| Compound | Space group | lab value | Theory | ΔEf [eV atom⁻¹] |
|---|---|---|---|---|
| LaYMn2Si2 | P4mm, No. 99 | - | r2SCAN | -0.62 |
| CaPd4P2 | Cmmm | - | r2SCAN | -0.79 |
| Tl2US3 | P21/m, No. 11 | - | r2SCAN+rVV10 | -1.14 |
| C8H18F6O6P2S2 | R-3m, No. 166 | - | r2SCAN+rVV10 | -0.77 |
| Ag2Cd3Cl8 | C2/m, No. 12 | - | r2SCAN+rVV10 | -1.18 |
| Y2OTe2 | C2/m | - | r2SCAN+rVV10 | -2.39 |
| alpha″-Cd3As2 | P42/nmc, No. 137 | Cd3As2 (I41/acd): formation enthalpy -0.1161 eV/atom (emf of a molten-salt cell) | r2SCAN+rVV10 | -0.15 |
| K2MnI4 | P21/m, No. 11 | - | r2SCAN+U+rVV10 | -1.31 |
| HfNb2Al | P21/m, No. 11 | - | r2SCAN | -0.21 |
| Y2CoSi3 | P6/mmm | - | r2SCAN | -0.78 |
| La2Mn2C3 | C2/m, No. 12 | - | r2SCAN | -0.21 |
| C14H13N3O6 | P21, No. 4 | - | r2SCAN+rVV10 | -0.20 |
| Sc3TiCo2 | Cmcm | - | r2SCAN | -0.13 |
| NaHg2GaCl4 | P1, No. 1 | - | r2SCAN+rVV10 | -1.17 |
| SrRhF5 | C2/c | - | r2SCAN | -2.82 |
| Sc6Ru5Si | Cmmm, No. 65 | - | r2SCAN | -0.63 |
| Cs2MgSnBr6 | Fm-3m | - | r2SCAN+rVV10 | -1.61 |
| C5H9NOS | P21/c, No. 14 | - | r2SCAN+rVV10 | -0.23 |
| IrPtIn2 | P4/mmm, No. 123 | - | r2SCAN | -0.32 |
| Ti4SnGeN2 | P-6m2, No. 187 | - | r2SCAN | -1.22 |
| Y2AsP | R-3m, No. 166 | - | r2SCAN | -1.84 |
| NbCoGa5 | P4/mmm, No. 123 | - | r2SCAN | -0.21 |
| Rb2PbCoF6 | C2/m, No. 12 | - | r2SCAN+U | -2.68 |
| Sr2ZrVO6 | Pnma, No. 62 | - | r2SCAN+U | -3.29 |
| Ag2CuPt2O6 | C2/m, No. 12 | - | r2SCAN+U | -0.60 |
| LiGaSiO4 | Pna21, No. 33 | - | r2SCAN | -2.57 |
| Cs2NaIrF6 | R-3m, No. 166 | - | r2SCAN | -2.54 |
| Ba2CaPd4Bi3 | P-4m2, No. 115 | - | r2SCAN+rVV10 | -0.76 |
| CdRu2O6 | P-31m, No. 162 | - | r2SCAN | -1.14 |
| Ta4CuGe | P4/mcc, No. 124 | - | r2SCAN | -0.18 |
| Pd3CuS | P21, No. 4 | - | r2SCAN | -0.15 |
| C25H27N3O4 | P1, No. 1 | - | r2SCAN+rVV10 | -0.13 |